Computed values

## Ba3Au4Ga4 (Immm)
DFT (r2SCAN) results
mean atomic volume: 25.8 Å3/atom

## AgMg4ScS6 (Fddd)
DFT (r2SCAN) results
G: 46.4 GPa
elastic modulus (E): 117 GPa

## RbZr5N6 (P-3m1)
DFT (r2SCAN) results
smallest principal value of the phonon-limited resistivity tensor at 300 K: 46.68 μΩ-cm
electrical resistivity anisotropy ratio (max/min): 72.91
r2SCAN electron-phonon resistivity at 77 K in the Ziman approximation: 7.70 μΩ-cm
temperature coefficient of resistivity (TCR) due to electron-phonon scattering at 300 K, calculated with r2SCAN: 0.410 % per K
τ_Drude (300 K, r2SCAN): 3.8 fs
r2SCAN plasma frequency: 4.29 eV

## ScInSe2 (R-3m)
HSE06 with spin-orbit coupling where it matters, at 300 K results
HSE06 electron DOS mass: 1.84 m0

## InSbS3 (Pnma)
r2SCAN+rVV10 results
crystallographic density Dx: 4.67 g/cm^3
energy above the lowest-energy combination of other phases: -11 meV per atom
E_coh: 3.47 eV per atom

## CuGeAsTe (R3m)
r2SCAN+rVV10 results
heat of formation: -0.04 eV per atom

## WN2H2 (P-3m1)
DFT (r2SCAN) results
smallest principal plasma frequency ħω_p: 1.23 eV
ratio of the second-largest to the largest principal plasma energy: 1
solar absorptance of a flat surface: 49 %
daylight transmittance at a film thickness of 10 nm: 56 %
negative of the ratio of the real to the imaginary part of the permittivity at 633 nm: 1.10
reflectance R at λ = 633 nm: 55 %

## Mg3Zr4N7 (I4/mmm)
DFT-PBEsol results
net magnetization: 0.00 μB per atom

## Mg2TiCl6 (P-31m), temperature: 300, grain: 20
Boltzmann equation in r2SCAN+U+rVV10 results
mean relative phonon linewidth at 300 K (BTE, r2SCAN+U): 1.75 %
wave-like tunneling fraction of the lattice thermal conductivity at 300 K from the Boltzmann transport equation with r2SCAN+U: 3.77 %

## FePd3 (Pmmn)
DFT (r2SCAN) results
heat of formation: -0.15 eV per atom
measured: FePd3 (Pm-3m): formation enthalpy -63.99 kJ/mol (high-temperature direct synthesis calorimetry)

## LuNiC2 (Cm)
DFT (r2SCAN) results
heat of formation: -0.41 eV per atom

## Sr2Se7O16 (P1)
hybrid DFT (HSE06) results
calculated band gap: 4.64 eV